DFT results

compound; symmetry; system; theory; remark; result; measured
PtRu3; R-3m, #166; -1.5% uniaxial strain along [1-100]; MACE-MPA-0 (machine-learned potential); -; volume 14.3 Å³ per atom; -
ordered W0.25Mo0.75S2; P-6m2, #187; -2.4% biaxial strain in the (0001) plane, other dimensions held; optB88-vdW; doubtful: it includes the strain energy of another functional's geometry; strain energy per atom 9.134 meV/atom; -
Co2Ni3Tb; Cmmm, #65; -; DFT-PBEsol; -; longest Tb–X distance (X = first-shell neighbor) 3.110 angstrom; -
CoNi2RuSi8; Cmmm, #65; +1.5% biaxial strain in the (001) plane; PET-OMat-S (machine-learned potential); -; "strain energy per atom 3.520 meV/atom; average in-plane normal stress (+ tensile, − compressive) 2.540 GPa"; -
HfNbO8TiZr; I-4, #82; +3.6% biaxial strain in the (001) plane; DFT-PBE; -; magnetic moment 0.04 μB/atom; -
L12 AuNi3; -; -; EAM (force field); -; bulk modulus K 146 GPa; -
beta-H2NiO2; -; started as C2/m; DFT (LDA); -; magnetic moment 0.40 μB/atom; -
In2AlP2As; P3m1; +3% biaxial strain in the (0001) plane, other dimensions held; DFT-r2SCAN; -; electron effective mass m* 0.07 m_0; -
B4Dy2Gd2Ni13; Cmmm, #65; -; PBE+U; -; volume 13.5 Å³ per atom; -
PtCu3Sn4; P2/m; -1% biaxial strain in the (010) plane; DFT (LDA); -; volume 18.3 Å³ per atom; -
C2K2Pt; P-3m1, #164; -; DFT-r2SCAN; -; calculated smallest valence-to-conduction band gap at the same k-point 1.078 eV; -
Li2MnO8V3; R3m, #160; at 4 GPa; mBJ; doubtful; electron effective mass m* 1.42 m_0; -
Sn2ZrTiO6; Pmm2; -; rVV10; doubtful; hole conductivity effective mass (directional harmonic mean) 0.543 m_0; -
Co5CrHf3Ni3; R3m, #160; -; DFT-PBE; -; "lattice parameter along the a axis 4.811 angstrom; cell length c 23.63 angstrom"; -
AsCl3; P212121; -3% uniaxial strain along [001]; rev-vdW-DF2; -; "strain energy per atom 1.413 meV/atom; uniaxial tensile stress (negative in compression) -0.519 GPa"; -
dihafnium sulfide; P63/mmc, #194; -; DFT (LDA); -; mean density of states in a window of roughly ±0.2 eV centred on EF 0.390 states/eV per atom; -
zinc metasilicate; R32, #155; +3.6% uniaxial strain along [0001]; HSE06@PBE; -; calculated smallest valence-to-conduction band gap at the same k-point 5.018 eV; -
hexagonal iron monotelluride; P63/mmc, #194; -; DFT-PBE; -; "theoretical density 8.201 g cm⁻³; avg. NN distance rNN 2.612 angstrom; lattice parameter along the a axis 4.115 angstrom; cell length c 5.065 angstrom; average Te-site bond length (6 nearest neighbors) 2.692 angstrom"; "a = 3.8, c = 5.651 Å (NiAs type, 298 K); FeTe (tetragonal, P4/nmm): density 6.8 g/cm³ (298 K)"
ordered W0.375Mo0.625N; P-6m2, #187; -0.75% uniaxial strain along [0001]; DFT-r2SCAN; -; "lattice parameter along the a axis 2.852 angstrom; cell length c 22.82 angstrom; theoretical density 11.81 g cm⁻³; avg. NN distance rNN 2.155 angstrom; distance from tungsten to the closest atom in its first coordination shell 2.138 angstrom; longest W–X distance (X = first-shell neighbor) 2.250 angstrom"; -
ScAlO3; Cm; -2.4% uniaxial strain along [100]; DFT-PBEsol; -; volume 10.5 Å³ per atom; unstrained ScAlO3 (Pnma): volume 9.30 Å³/atom (293 K, diffraction)
Br2ClCs3; P-6m2, #187; -; DFT-PBE; doubtful; hole conductivity effective mass (directional harmonic mean) 2.834 m_0; -
beta-cristobalite silicon(IV) oxide; Fd-3m, #227; at 3 GPa; DFT-HSE06; -; calculated smallest valence-to-conduction band gap at the same k-point 7.180 eV; SiO2 (P42/mnm) at ambient pressure: optical gap 8.75 eV (single crystal, 290 K, optical absorption threshold)
ordered Mg0.8Cd0.2S; I-4m2, #119; -; rSCAN; -; hole conductivity effective mass (directional harmonic mean) 0.820 m_0; -
Cd3SSeTe; P3m1, #156; -; DFT-r2SCAN; -; "theoretical density 5.363 g cm⁻³; avg. NN distance rNN 2.651 angstrom; lattice parameter along the a axis 4.385 angstrom; cell length c 21.42 angstrom; average Cd-site bond length (4 nearest neighbors) 2.687 angstrom"; -